At the PET-OMat-S+D3(BJ) (machine-learned potential) level, Cd2Zn3S5 (R3m) (-2% biaxial strain in the (11-20) plane) shows an E(ε) − E(0) of 5.953 meV/atom and a ⟨σ∥⟩ (tension positive) of -2.132 GPa.
At the DFT-PBE level, L10 iron palladium shows an electronic density of states near the Fermi level (within about 0.2 eV) of 0.625 states/eV per atom, an average Fermi velocity of 4.915 10⁵ m/s, a spin polarization ratio near the Fermi energy of -55.43 % and a maximum spin magnetic moment on a single atom of 3.029 μB. Experiment gives it an ordered moment of 3.01 μB (for Fe, extrapolated from room temperature to 0 K, by neutron diffraction).
At the DFT-r2SCAN level, MgZn2Se3 (Imm2) (+3% uniaxial strain along [001]) shows a lattice constant a of 4.020 Å, a unit cell dimension b of 12.07 Å, a lattice parameter c of 5.942 Å, a crystal density of 4.515 g cm⁻³, a mean nearest-neighbor separation of 2.478 Å and a minimum distance from Se to its nearest neighbors of 2.460 Å.
According to DFT-r2SCAN, YScInN3 (I4mm) (+2% biaxial strain in the (100) plane, other dimensions held) has a mean nearest-neighbor separation of 2.285 Å, a minimum distance from N to its nearest neighbors of 2.243 Å and a distance from nitrogen to the furthest atom in its first coordination sphere of 2.645 Å.
At the MACE-MPA-0 (machine-learned potential) level, Ti8C5 (R-3m) (-1.5% biaxial strain in the (0001) plane) shows an average volume per atom of 12 Å³ per atom.
At the DFT (LDA) level, Sb4SeTe5 (P1) shows a formation energy per atom of -0.1 eV atom⁻¹.
At the DFT (LDA) level, Li2AgPd (Fm-3m) shows a bulk modulus K of 79 GPa.
According to MACE-MPA-0 (machine-learned potential), K3Sb2Cl9 (P321) (-1.5% biaxial strain in the (0001) plane) has an E(ε) − E(0) of 0.768 meV/atom and a ⟨σ∥⟩ (tension positive) of -0.244 GPa.
According to SCAN, Zr2NbAl9 (C2/m) has an electronic density of states near the Fermi level (within about 0.4 eV) of 0.288 states/eV per atom.
According to SevenNet-l3i5 (machine-learned potential), fcc elemental rhodium has an isotropic shear modulus μ (Hill approximation) of 102.1 GPa, a Young's modulus (Voigt–Reuss–Hill average) of 271.8 GPa, a second-order elastic constant C11 of 347.2 GPa, a second-order elastic constant C12 of 229.4 GPa, a second-order elastic constant C44 of 147.6 GPa and a Poisson's ratio (Hill) of 0.331. In experiments on it, the shear modulus is 150 GPa (298 K), the Young's modulus is 386 GPa (293 K, 99% purity), the C11 is 413 GPa (single crystal), the C12 is 194 GPa (single crystal), the C44 is 184 GPa (single crystal) and the Poisson's ratio is 0.27.
According to DFT-r2SCAN, MgCd7S6Se2 (P3m1) has an average volume per atom of 26 Å³ per atom.
According to DFT-PBEsol, LiMg (P-6m2) (-0.75% biaxial strain in the (10-10) plane) has an electronic density of states near the Fermi level (within about 0.2 eV) of 0.480 states/eV per atom, an average Fermi velocity of 8.165 10⁵ m/s, an E(ε) − E(0) of 0.396 meV/atom and a ⟨σ∥⟩ (tension positive) of -0.349 GPa.
According to DFT-PBE, GeSiO4 (P21/c) (+1% uniaxial strain along [100], other dimensions held) has a mean nearest-neighbor separation of 1.798 Å, a minimum distance from O to its nearest neighbors of 1.775 Å and a distance from oxygen to the furthest atom in its first coordination sphere of 1.923 Å.
At the PET-OMat-S (machine-learned potential) level, WGeSi2O8 (P3m1) (remark: without LO-TO splitting) shows a highest phonon wavenumber at q = 0 (without LO–TO splitting) of 1191 cm^-1.
According to DFT-PBE, GaAlPSb (I212121) (+3.6% shear strain between [100] and [001]) has an electron band mass of 0.09 m_e.
According to DFT (LDA), SbVSe4 (P-6m2) has a magnetization M of 0.1 Bohr magnetons per atom.